Crystal; Symmetry; Case; Theory; V/N [Å^3/atom]; observed
ordered PbZr0.5Ti0.5O3; I4mm; -; DFT (PBE); 14.1; -
Cu2CdSnO4; P-3m1; (10-10)-plane biaxial strain: +0.5%; DFT (PBEsol); 14.5; -
ordered GaAs0.2Sb0.8; Imm2; -; MACE-MPA-0 (machine-learned potential); 28.6; -
LaCr4Al8; I4/mmm; -; DFT (PBE); 16.0; -
Al3NAs2; I-4m2; -; r2SCAN meta-GGA; 17.7; -
CdHgZnSe3; P3m1; -; Stillinger-Weber (force field); 26.0; -
Ru2GeSi; P4/mmm; +2% biaxial strain in the (110) plane; DFT (PBEsol); 13.2; -
Nb5P6; P63/mcm; -; PET-OMat-S (machine-learned potential); 17.2; -
LiHF2 (lithium hydrogen fluoride); R-3m; -; SevenNet-l3i5 (machine-learned potential); 8.9; -
δ-titanium(II) hydride; Fm-3m; -; r2SCAN meta-GGA; 7.1; volume 7.25 Å³/atom (diffraction)
MoN; P63/mmc; -; DFT (PBEsol); 9.8; MoN (P63mc): volume 10.01 Å³/atom (diffraction)
Mg3HgSTe3; Pmm2; +0.5% uniaxial strain along [100]; DFT (PBEsol); 30.9; -
Ba3NBi; P63/mmc; -; MACE-MPA-0 (machine-learned potential); 35.8; -
In2Ga3AlSb6; P3m1; -; SevenNet-0 (machine-learned potential); 32.2; -
HfSi2O6; C222; -; DFT (PBEsol); 17.0; -
NbPtSSe3; P3m1; -; PBE+D3(BJ); 20.4; -
CoCuAl2; P4/mmm; uniaxial strain ∥ [001]: -3%; DFT (PBE); 12.4; -
La3Cr5SnO14; P321; -; PBE+U; 13.8; -
Ba3GaPO7; P63mc; -; MACE-MPA-0 (machine-learned potential); 18.8; -
CoHfF6; Fm-3m; -; r²SCAN+rVV10; 16.0; -
ZrS2 (zirconium disulphide); I41/amd; -; DFT (PBEsol); 23.0; -
ordered NiP0.5As0.5; P-6m2; (0001)-plane biaxial strain: +1%; DFT (PBEsol); 13.1; -
ScGaO3; P63/mmc; -; DFT-LDA; 10.9; -
CsTe2Se6; R-3m; -; MACE-MPA-0 (machine-learned potential); 36.0; -